ZrAuAg (#107) was studied in DFT-LDA, where its formation energy per atom equals -0.41 eV per atom.
InAlPAs (#25) was studied in GGA-PBEsol, where its lattice parameter along the a axis equals 4.068 Å, its unit-cell edge length b equals 4.094 Å, its unit-cell edge length c equals 5.771 Å, its density equals 4.280 g/cm³, its average nearest-neighbor distance equals 2.451 Å and its shortest P nearest-neighbour distance equals 2.400 Å.
Within GGA-PBEsol, Sc4Co (#87) is found to have a formation energy per atom of -0.14 eV per atom.
Within QSGW, GaAlPAs (#156) (+3% equibiaxial strain in (0001)) is found to have a calculated energy gap of 1.96 eV.
Within EAM (force field), TiW2Mo4Al (#166) (R-3m configuration, 50% heteroatomic pairs) is found to have a shear modulus (VRH average) of 94.53 GPa, a Hill-averaged Young's modulus of 245.7 GPa, an elastic stiffness constant C11 of 341.3 GPa, an elastic stiffness constant C12 of 145.4 GPa, an elastic stiffness constant C13 of 134.3 GPa and an elastic stiffness constant C33 of 327.4 GPa.
CdWN2 (#194) (in the ZnWN2 lattice) was studied in HSE06 hybrid DFT, where its Debye temperature Θ_D from the average sound velocity equals 568.6 K.
body-centered cubic Ag (+2.4% [001] uniaxial strain) was studied in GGA-PBEsol, where its cell volume per atom equals 16.7 Å³ per atom. Measurements on unstrained Ag (Fm-3m) find a volume of 17.06 Å³/atom (diffraction).
corundum-type Mg4Ta2O9 (-1.5% equibiaxial strain in (0001)) was studied in HSE06 hybrid DFT, where its cell volume per atom equals 10.5 Å³ per atom. In the lab, unstrained Mg4Ta2O9 (P-3c1) shows a volume of 10.82 Å³/atom (diffraction).
CaZn7O12 (#204) was studied in optPBE-vdW, where its reflectivity at 589 nm equals 60.73 %, its refractive index n (λ = 589 nm) equals 0.889, its optical constant k at λ = 589 nm equals 2.343, its refractive index n (λ = 193 nm) equals 1.811 and its optical constant k at λ = 193 nm equals 0.440.
Ni3Te2 (#63) was studied in BEEF-vdW, where its average DOS within approximately ±0.2 eV of the Fermi level equals 0.738 states/eV per atom.
Na2TaBiSe6 (R-3) was studied in GGA-PBEsol, where its formation energy per atom equals -0.47 eV per atom.
Au8Zn2Tl (C2/m) was studied in GGA-PBEsol (remark: without LO-TO splitting), where its maximum zone-center phonon frequency (no LO-TO splitting) equals 206 1/cm.
Within r2SCAN meta-GGA, Ti3RuZn2 (#123) (+2% [001] uniaxial strain) is found to have an average DOS within approximately ±0.2 eV of the Fermi level of 0.429 states/eV per atom, an energy relative to the unstrained structure of 1.764 meV atom⁻¹ and a uniaxial stress σ (positive in tension) of 1.954 GPa.
Within r2SCAN meta-GGA, Nb3WFe2 (P4/mmm) (spins ferromagnetic) is found to have a magnetization M of 0.42 μB/atom.
LiRhSi2 (#11) was studied in r2SCAN meta-GGA (remark: doubtful: it includes the strain energy of another functional's geometry), where its formation energy per atom equals -0.46 eV per atom.
Within PET-OMat-S (machine-learned potential), Pu4BiP3 (Pm-3m) is found to have a cell volume per atom of 25.5 Å³ per atom.
Within r2SCAN+rVV10, VTe2 (#186) (+2.25% equibiaxial strain in (0001)) (remark: doubtful) is found to have a cell volume per atom of 26.8 Å³ per atom. In the lab, unstrained VTe2 (C2/m) shows a volume of 24.47 Å³/atom (diffraction).
RhRu5 (#65) was studied in HSEsol, where its average DOS within approximately ±0.2 eV of the Fermi level equals 0.740 states/eV per atom.
Li2MgSnS4 (#7) was studied in r2SCAN meta-GGA, where its mean bond length between the Mg site and its 4 nearest neighbours equals 2.446 Å.
Within MACE-MPA-0+D3(BJ) (machine-learned potential), BaHfSb2O8 (#164) is found to have a cell volume per atom of 17.9 Å³ per atom.
TaCr2Mo8 (#12) was studied in GGA-PBEsol, where its formation energy per atom equals 0.02 eV per atom.
CuCoAl (#189) was studied in rMS-RPBEl, where its magnetization M equals 0.30 μB/atom.
Within r2SCAN+D3(BJ), HfPtVS6 (#149) (in the HfZrVS6 lattice) (remark: doubtful) is found to have an average DOS within approximately ±0.2 eV of the Fermi level of 0.286 states/eV per atom.
Li5IrO4 (C2/m) was studied in GGA-PBEsol, where its magnetization M equals 0.20 μB/atom.
CdBH5 (#15) (-0.5% equibiaxial strain in (001)) was studied in HSE06 hybrid DFT, where its calculated energy gap equals 3.56 eV.
wurtzite CdTe (strained +1.5% in shear between [0001] and [11-20]) was studied in SCAN+rVV10, where its harmonic average of the effective mass of holes over crystal directions equals 0.208 m_0, its energy relative to the unstrained structure equals 0.024 meV atom⁻¹ and its stress in shear equals 0.096 GPa. As measured, unstrained CdTe (zincblende, F-43m) has a hole mass of 0.63 m_e (300 K).
PbGe7SeTe7 (#8) (-4.5% strain along [100], no Poisson relaxation) was studied in HSE06 hybrid DFT, where its calculated energy gap equals 0.60 eV.
Mg2SbPO6 (Cmcm) was studied in HSE12s, where its calculated energy gap equals 4.66 eV.
Within HISS, Lu2SnSe (#166) is found to have a calculated energy gap of 0.00 eV.
Within r2SCAN meta-GGA, ordered Ta0.5Nb0.5As (#44) is found to have a formation energy per atom of -0.72 eV per atom.
Within PET-OMat-S (machine-learned potential), CdHgSSe (#156) is found to have a lowest Γ-point phonon frequency excluding acoustic modes (imaginary reported as negative) of 28.39 1/cm.
Within HSE06 hybrid DFT, B2 CoGa (#221) (at 5 GPa) is found to have an average DOS within approximately ±0.2 eV of the Fermi level of 0.263 states/eV per atom and a ⟨v_F⟩ of 3.843 10⁵ m/s.